At the PET-OMAD-S (machine-learned potential) level, NiRu3 in P-6m2 shows an atomic volume of 12.7 Å^3/atom.

At the DFT (PBEsol) level, PbAg3 in Pm-3m shows an atomic volume of 19.2 Å^3/atom.

According to PET-OMAD-S (machine-learned potential), c-BN has an atomic volume of 5.9 Å^3/atom. As measured, BN (F-43m) has a volume of 5.91 Å³/atom (diffraction).

At the DFT (PBEsol) level, Al3InSb4 in R3m shows an atomic volume of 30.6 Å^3/atom.

According to DFT (PBE), cubic perovskite MgKH3 has an atomic volume of 13.0 Å^3/atom. Measurements on it find a volume of 13.04 Å³/atom (diffraction).

According to DFT-LDA, Rb3CsI4 in Pm-3m has an atomic volume of 47.0 Å^3/atom.

According to SevenNet-l3i5 (machine-learned potential), AlAs (+3% uniaxial strain parallel to [110]) has an atomic volume of 23.9 Å^3/atom. Experiment gives unstrained AlAs (F-43m) a volume of 22.67 Å³/atom (diffraction).

According to PET-OMAD-S (machine-learned potential), YP in Fm-3m has an atomic volume of 22.0 Å^3/atom. As measured, it has a volume of 22.57 Å³/atom (diffraction).